Simulation summary

PBEsol run on ZnAg₂SiO₄ (space group Pc, no. 7), +0.5% uniaxial deformation along [001] finished: atomic volume = 12.8 A^3/atom; vs lab value: unstrained ZnAg2SiO4 (Pc): volume = 12.98 Å³/atom (diffraction)
r2SCANh run on corundum-type Ga₂O₃ finished: atomic volume = 9.5 A^3/atom; vs lab value: Ga2O3 (C2/m): volume = 10.44 Å³/atom (273 K, diffraction)
HSE06 run on HgZn₂AgMg₂ (space group C2/m, no. 12) finished: atomic volume = 18.6 A^3/atom
GFN1-xTB (tight binding) run on PtSe₂ (space group Fd3̄m, no. 227) finished: atomic volume = 22.1 A^3/atom; vs lab value: PtSe2 (P-3m1): volume = 20.18 Å³/atom (diffraction)
r2SCAN run on Cu₃Ga₂YO₆ (space group C2/m, no. 12) finished: atomic volume = 12.3 A^3/atom
r2SCAN+D3(BJ) run on HfTi3O8 (space group P2/m) finished: atomic volume = 10.8 A^3/atom
HISS run on Nb5Ga (space group P2/m) finished: atomic volume = 17.3 A^3/atom
PET-MAD-S 1.6 (machine-learned potential) run on AlGaZr (space group Pmma, no. 51) (remark: doubtful: it relaxed to a cell whose proportions differ from the given one's by over 8%) finished: atomic volume = 17.8 A^3/atom
HSE06 run on NiMoTi₂ (space group P4/mmm, no. 123) finished: atomic volume = 14.6 A^3/atom
HSE06 run on BeSr₂As₂ (space group Cmc2₁, no. 36) finished: atomic volume = 26.6 A^3/atom
LDA run on Sc₂Se₃ (space group C2/m, no. 12) finished: atomic volume = 22.5 A^3/atom
r2SCAN run on SnPb₃S₂Se₂ (space group R3̄m, no. 166) finished: atomic volume = 27.5 A^3/atom
r2SCAN+SOC run on AgLaMgCa (space group P4mm, no. 99) finished: atomic volume = 28.8 A^3/atom
vdW-DF-cx run on NbAu4 (space group I4/m), -2.4% uniaxial strain along [001] finished: atomic volume = 17.2 A^3/atom
PET-OMAD-S (machine-learned potential) run on PdCs₂H₄ (space group P4₂/mnm, no. 136), +1.2% uniaxial deformation along [001] finished: atomic volume = 23.4 A^3/atom
AM05 run on MgHfIr2 (space group Fm-3m) finished: atomic volume = 15.7 A^3/atom
PET-MAD-S 1.6 (machine-learned potential) run on Ti₃ZrHf₂N₆ (space group C2/m, no. 12) finished: atomic volume = 10.7 A^3/atom
PET-OMAD-S (machine-learned potential) run on AlNb₃CN (space group P3̄m1, no. 164) finished: atomic volume = 13.0 A^3/atom
LDA run on chalcopyrite InLiSe₂ finished: atomic volume = 24.9 A^3/atom
HSE06+D3(BJ) run on GaInS₂ (space group R3m, no. 160), -0.5% uniaxial deformation along [0001] finished: atomic volume = 22.9 A^3/atom
SCAN run on GeSi₂ (space group P3̄m1, no. 164), at 1 gigapascals finished: atomic volume = 20.6 A^3/atom
PBEsol run on NiPt₂Mo (space group P4/mmm, no. 123) finished: atomic volume = 14.0 A^3/atom
r2SCAN+D4 run on GaAs (space group P42/mnm) finished: atomic volume = 23.7 A^3/atom; vs lab value: GaAs (F-43m): volume = 22.59 Å³/atom (diffraction)
HSE06 run on SnSe₂O₆ (space group P2₁/c, no. 14), under biaxial strain of -1.2% in the (100) plane finished: atomic volume = 15.1 A^3/atom